Benchmark for C12H12Eu2O16 (P-1)

### Volume
| source | value | notes |
|---|---|---|
| r2SCAN+rVV10 | 10.21 Å³/atom | calculated |
| lab | 10.53 Å³/atom | 296 K, diffraction |